Simulation summary

Task: estimate the HSE03+SOC result for Rb₄SSe (P4/mmm, no. 123).
Answer: calculated E_gap 2.50 eV

Q: What does HSE03 give for Co₂NbTi (Fm-3m, no. 225)?
A: The lowest zone-center optical phonon frequency (negative if imaginary) is 209.0 cm^-1.

Task: estimate the BLYP+SOC result for CoF₆Na (R-3, no. 148).
Answer: calculated E_gap 0.00 eV

Task: estimate the DFT (r2SCAN) result for Fe₂Ga₃Ti₃ (P-62m, no. 189).
Answer: V/N 14.2 Å³ per atom

Q: What does DFT (PBEsol) give for NbP₂Y (R-3m, no. 166)?
A: The C13 is 99.25 GPa, the C33 is 204.3 GPa, the C44 is 115.5 GPa, the orientationally averaged unscreened plasma frequency is 3.487 eV, the ħω_p,ab is 3.663 eV and the ω_p ∥ c is 3.104 eV.

Task: estimate the PET-OMAD-S (machine-learned potential) result for BaRhAl6 (P4/mmm).
Answer: lowest zone-center optical phonon frequency (negative if imaginary) 84.37 cm^-1

Q: What does DFT (PBEsol) give for AlKO₄Si (I-4, no. 82)?
A: The lowest zone-center optical phonon frequency (negative if imaginary) is 83.25 cm^-1, the mean clamped-ion dielectric constant is 2.381, the orientationally averaged refractive index in the long-wavelength limit is 1.543 and the double refraction (n_e − n_o) is -0.004.
In the lab, AlKO4Si (kaliophilite) shows a refractive index of 1.532 (at 589 nm, single tabulated index) and a size of the birefringence of 0.005 (single crystal, at 589 nm).

Q: What does GAM give for N₄NbTiZr₂ (Pmm2, no. 25)?
A: The V/N is 11.2 Å³ per atom.

Task: estimate the DFT (r2SCAN) result for O₄SiZn₂ (Cmc2₁, no. 36).
Answer: V/N 8.9 Å³ per atom
Experimentally, O4SiZn2 (R-3) has a volume of 12.46 Å³/atom (diffraction).

Q: What does TASK give for CuPS₂Tl₂ (I-4m2, no. 119)?
A: The calculated E_gap is 0.00 eV.

Q: What does PET-MAD-S 1.6 (machine-learned potential) give for Mo₃W (Immm, no. 71) (fixed TiMo₃ cell)?
A: The lowest zone-center optical phonon frequency (negative if imaginary) is 109.2 cm^-1.

Q: What does hybrid DFT (HSE06) give for BeTe₂Zn (R3m, no. 160)?
A: The calculated E_gap is 2.62 eV.

Task: estimate the DFT (r2SCAN) result for K₂PbTe₄Zr (P2/m, no. 10).
Answer: lattice parameter a 7.932 Å, lattice constant b 4.427 Å, lattice constant c 8.450 Å, mass density 5.184 g cm⁻³, ⟨d_NN⟩ 3.125 Å and lattice angle β of the conventional cell 106.7 °

Task: estimate the DFT (r2SCAN) result for GePt₄Si₃ (Pm, no. 6) (-1% strain applied along the [001] axis) (remark: without LO-TO splitting).
Answer: highest phonon wavenumber at q = 0 (without LO–TO splitting) 405 cm^-1

Task: estimate the DFT (PBEsol) result for CrHfAs2 (P-3m1) (-2% biaxial strain in the (0001) plane).
Answer: V/N 17.2 Å³ per atom

Q: What does N12 give for IrLaSn₃ (I4mm, no. 107)?
A: The lowest zone-center optical phonon frequency (negative if imaginary) is 65.56 cm^-1.